Computed values

With PET-OMat-S+D3(BJ) (machine-learned potential), we obtain for chalcostibite CuSbS2 (Pnma) (-2.4% biaxial strain in the (001) plane) (remark: without LO-TO splitting) a top zone-centre optical mode of 365 cm-1. Measurements on CuSbS2 (chalcostibite, Pnma) find a highest zone-centre phonon of 335 cm⁻¹ (film, Raman).

With PET-OMAD-S (machine-learned potential), we obtain for MgCd3S4 (R3m) (-4.5% biaxial strain in the (10-10) plane) (remark: without LO-TO splitting) a top zone-centre optical mode of 379 cm-1.

With PBEsol, we obtain for SrSiO3 (Pm-3m) (at 10 GPa) (remark: without LO-TO splitting) a top zone-centre optical mode of 682 cm-1.

With r²SCAN, we obtain for ordered Cd$_{0.5}$Zn$_{0.5}$Te$_{0.25}$S$_{0.75}$ (Cm) (remark: without LO-TO splitting) a top zone-centre optical mode of 302 cm-1.

Calculations on SnV$_2$ (I4/mmm) (at a pressure of 3 GPa) with PBEsol (remark: without LO-TO splitting) yield a top zone-centre optical mode of 279 cm-1.

Calculations on B19 IrW ((001) biaxial strain, ε = -0.8%) with PBEsol (remark: without LO-TO splitting) yield a top zone-centre optical mode of 195 cm-1.

Calculations on Au$_5$Pt (Cmmm) ((100) biaxial strain, ε = -3.6%) with HISS (remark: without LO-TO splitting) yield a top zone-centre optical mode of 170 cm-1.

With PET-MAD-S 1.6 (machine-learned potential), we obtain for Ag$_2$CaSe$_4$Sn (I$\bar{4}$) (remark: without LO-TO splitting) a top zone-centre optical mode of 225 cm-1.

Calculations on AgCl$_3$Mg (P$\bar{3}$1m) with PBEsol (remark: without LO-TO splitting) yield a top zone-centre optical mode of 301 cm-1.

Calculations on Al$_4$Ba$_3$O$_9$ (R$\bar{3}$m) with PBEsol (remark: without LO-TO splitting) yield a top zone-centre optical mode of 708 cm-1.

With PBEsol, we obtain for NaPS$_2$ (C2/c) (remark: without LO-TO splitting) a top zone-centre optical mode of 466 cm-1.

With PBEsol, we obtain for N$_3$Ti$_2$Zr (P4/mmm) (remark: without LO-TO splitting) a top zone-centre optical mode of 611 cm-1.

With PBEsol, we obtain for LaSc2In3 (P4/mmm) (on the lattice of LaY2In3) (remark: without LO-TO splitting) a top zone-centre optical mode of 164 cm-1.

Calculations on O$_4$PtSi (I4$_1$md) with r²SCAN (remark: without LO-TO splitting) yield a top zone-centre optical mode of 913 cm-1.

With SOGGA, we obtain for CuSn (P6/mmm) (remark: without LO-TO splitting) a top zone-centre optical mode of 209 cm-1.

Calculations on Au$_2$HgS$_2$Se$_2$Si (C2) with vdW-DF2 (remark: without LO-TO splitting) yield a top zone-centre optical mode of 426 cm-1.

With PET-OMAD-S (machine-learned potential), we obtain for Ca$_3$Si$_5$ (P$\bar{6}$2m) (remark: without LO-TO splitting) a top zone-centre optical mode of 461 cm-1.

Calculations on ordered Hg$_{0.25}$Mg$_{0.75}$Se$_{0.75}$Te$_{0.25}$ (P3m1) ((11$\bar{2}$0) biaxial strain, ε = -1.2%) with PET-OMat-S+D3(BJ) (machine-learned potential) (remark: without LO-TO splitting) yield a top zone-centre optical mode of 290 cm-1.

Calculations on As$_2$K$_3$Na$_6$P (Immm) with PBEsol (remark: without LO-TO splitting) yield a top zone-centre optical mode of 205 cm-1.

Calculations on NbSe$_4$Y (C2/c) ((010) biaxial strain, ε$_∥$ = +2%, ε$_⊥$ = 0) with r²SCAN (remark: without LO-TO splitting) yield a top zone-centre optical mode of 270 cm-1.

Calculations on Ag$_2$AsCuTe$_4$ (I$\bar{4}$) ((110) biaxial strain, ε = +1%) with r²SCAN (remark: without LO-TO splitting) yield a top zone-centre optical mode of 192 cm-1.

Calculations on InSnSb (P3m1) (on the lattice of AuSnSb) with PBEsol (remark: without LO-TO splitting) yield a top zone-centre optical mode of 149 cm-1.

With r²SCAN, we obtain for Al$_2$Na$_2$OSe$_3$ (C2) (remark: without LO-TO splitting) a top zone-centre optical mode of 789 cm-1.

With PET-OMAD-S (machine-learned potential), we obtain for Al$_5$GaP$_6$ (C222) (remark: without LO-TO splitting) a top zone-centre optical mode of 442 cm-1.